Computed values

| compound | symmetry | system | method | remark | result | experiment |
|---|---|---|---|---|---|---|
| Mn2Fe2Co (100) | C2/m | 17.2 Å film | PBEsol | - | calculated energy gap 0.00 eV | - |
| Au2PbP2 | Cmcm | - | PBEsol | - | lattice parameter a 3.240 angstrom; lattice parameter b 11.38 angstrom; cell parameter along the c axis 11.20 angstrom; volumetric mass density 10.67 g/cc; average nearest-neighbor distance 2.388 angstrom; Pb–neighbour distance averaged over the 9 closest atoms 3.202 angstrom | a = 3.236, b = 11.371, c = 11.218 Å (diffraction, on the paper's own axes) |
| Cu3Au-type MnNi3 (111) | - | 8.2 Å film | PBEsol | - | magnetic moment 1.32 Bohr magnetons per atom | - |
| NiZnInBi (11-20) | P3m1 | 6.4 Å film | AM05 | - | WF 4.08 eV | - |
| tin monoxide | Pmn21 | two-dimensional structure, 4 layers | HSE06+D3(BJ)-ATM | - | ionization potential 5.42 eV | SnO (P4/nmm): ionisation energy 4.65 eV (film, p-type, measured in air, photoelectron spectroscopy in air) |
| Mg2Hg2TeSe3 | R3m | - | PBEsol | - | lattice parameter a 4.365 angstrom; cell parameter along the c axis 42.26 angstrom | - |
| indium monotelluride | P63/mmc | Pb-for-In substitution, 1 in 16 | PBE+D3(BJ) | - | energy of substitution 0.87 eV | - |
| TiMo | Cmmm | (010) surface, 16.4 Å film | PET-OMat-S (machine-learned potential) | - | surface energy γ 1.95 J/m^2 | - |
| lithium manganese phosphate (100) | I-4 | 12.1 Å film | LDA | doubtful: it includes the strain energy of another functional's geometry | surface energy γ 0.82 J/m^2 | - |
| α-quartz silica (10-10) | - | 5.7 Å film | r²SCAN | - | ionization potential 8.96 eV | SiO2 (amorphous): ionisation energy 9.4 eV |
| ε-Ag3Sn (100) | Pmmn | 9.6 Å film | WC | doubtful: it includes the strain energy of another functional's geometry | surface energy γ 0.74 J/m^2 | - |
| wurtzite lithium bromide | P63mc | neutral Li-site vacancy, 36-atom cell | r²SCAN | doubtful | total magnetization of the cell 0.999 Bohr magnetons | - |
| BiSbSeTe2 | C2/m | two-dimensional structure, 2 layers | HSE06@PBE | - | conduction band minimum below the vacuum level 4.30 eV | - |
| Hf3Sb2S3 | P-62m | (10-11) surface, 10.0 Å film | PBE | - | WF 5.06 eV | - |
| Sc3BTl | Pm-3m | - | r²SCAN | doubtful: differences from other cells or methods may come from unequal k-meshes, smearings or other settings | highest phonon frequency at q = 0 for the cell used in the calculation 524.2 cm⁻¹ | - |
| InGaAsSb (11-20) | R3m | 6.4 Å film | LDA | doubtful | density of states within about 0.2 eV of the Fermi energy 0.102 states/eV per atom | - |